{"formula": "TaWRu₃Co₃", "sg": "P4mm", "case": "-0.75% biaxial strain in the (001) plane", "xc": "r2SCAN meta-GGA", "average volume per atom [Å³ per atom]": 12.9}
{"formula": "α-rhodium(III) oxide", "case": "+3% biaxial strain in the (0001) plane, other dimensions held", "xc": "r2SCAN+D3(BJ)", "lowest optical phonon frequency at Γ (imaginary shown as negative) [cm^-1]": 190.1}
{"formula": "Mg₂GaAl₃O₈", "sg": "Cm", "case": "+1.2% uniaxial strain along [010]", "xc": "MACE-MPA-0+D3(BJ) (machine-learned potential)", "average volume per atom [Å³ per atom]": 10.2}
{"formula": "Sn₄S₅Se₂Te", "sg": "Cm", "case": "+0.75% biaxial strain in the (001) plane", "xc": "DFT-LDA", "average volume per atom [Å³ per atom]": 25.1}
{"formula": "CdSnSSe", "sg": "P4/mmm", "case": "at 4 GPa", "xc": "SCAN", "N(E) within ~0.2 eV of EF [states/eV per atom]": 0.159, "mean carrier speed at the Fermi energy [10⁵ m/s]": 7.665}
{"formula": "Ag4AsH", "sg": "R-3m", "xc": "DFT-LDA", "N(E) within ~0.2 eV of EF [states/eV per atom]": 0.352}
{"formula": "TaMo₆", "sg": "Fmmm", "case": "+2% uniaxial strain along [010]", "xc": "DFT (PBE)", "N(E) within ~0.2 eV of EF [states/eV per atom]": 0.551, "longitudinal stress in uniaxial tension (+) or compression (−) [GPa]": 5.322}
{"formula": "SnSi₂C₃", "sg": "Imm2", "xc": "DFT (PBEsol)", "remark": "doubtful", "orientationally averaged effective hole mass (harmonic average) [m_0]": 0.524}
{"formula": "InGaN₂", "sg": "R3̄m", "xc": "r2SCAN+rVV10", "average volume per atom [Å³ per atom]": 11.0}
{"formula": "In₃GaTeSe₃", "sg": "P3m1", "xc": "PBE+D3(BJ)", "length of lattice vector a [Å]": 4.045, "cell parameter along the c axis [Å]": 16.74, "density [g cm⁻³]": 5.451, "average nearest-neighbour interatomic distance [Å]": 2.655, "minimum first-shell coordination distance d_min of Ga [Å]": 2.621, "maximum first-shell Ga–neighbour separation r_max [Å]": 2.672}
{"formula": "rock-salt ScN", "sg": "Fm-3m", "xc": "DFT-LDA", "average volume per atom [Å³ per atom]": 10.9, "expt.": "volume = 11.46 Å³/atom (diffraction)"}
{"formula": "NaAs", "sg": "P4/mmm", "xc": "DFT (PBE)", "N(E) within ~0.2 eV of EF [states/eV per atom]": 0.293, "mean carrier speed at the Fermi energy [10⁵ m/s]": 11.07}